DFT results

r2SCAN meta-GGA gives TiPN3 (Cc) (temperature: 300) a lattice thermal conductivity along the most conductive direction at 300 K (BTE, r2SCAN) of 32.33 W m⁻¹ K⁻¹, a r2SCAN-BTE orientationally averaged lattice thermal conductivity at 300 K in the isotopically pure limit of 23.52 W m⁻¹ K⁻¹, a Γ_4ph/Γ_total of heat-carrying phonons at 300 K (r2SCAN, BTE) of 2 % and a mean free path above which phonons carry half of the heat at 300 K (Boltzmann transport, r²SCAN) of 76.6 nm.

HSE06 hybrid DFT predicts that AsSeI (P2_1/c) has a computed direct gap Eg^dir of 2.21 eV.

phonons alone in r2SCAN, at 300 K gives Na2LiSn3 (I4_1/amd) a mean free path of conduction electrons at 300 K with the r2SCAN meta-GGA of 6.7 nm.

HSE06 hybrid DFT predicts that LiPO3 (Cc) has a computed direct gap Eg^dir of 7.69 eV.

DFT (PBEsol) gives YThP2 (P4/mmm) a phonon-limited resistivity along the most conductive direction at 300 K, including spin-orbit coupling of 13.42 micro-ohm cm, a maximum-to-minimum directional resistivity ratio including the spin-orbit interaction of 1.07, an electrical resistivity due to phonon scattering at 77 K in the Ziman approximation, with spin-orbit interaction of 1.77 micro-ohm cm, a phonon-limited TCR at 300 K with SOC of 0.38 % per K, an electron transport lifetime τtr at 300 K (Drude model, SOC included) of 16.8 fs and a ħω_p (PBEsol+SOC) of 4.61 eV.

r2SCAN+rVV10 predicts that AgOCN (P2_1/m) has a volume per atom of 14 A^3/atom. In experiments on AgOCN (P21/m), the volume is 14.89 Å³/atom (diffraction).

a learned potential, which relaxed it where DFT didn't predicts that Li7CaCuAl (R3m) has an average atomic volume at the MLIP-relaxed geometry of 19.41 A^3/atom, an E_form (relaxed and evaluated with an ML potential) of -0.017 eV per atom and an energy above hull after MLIP-only relaxation of 62 meV per atom.

HSE06 hybrid DFT predicts that MgCdSn2O6 (Amm2) has a magnetic moment of 0.0 μB per atom.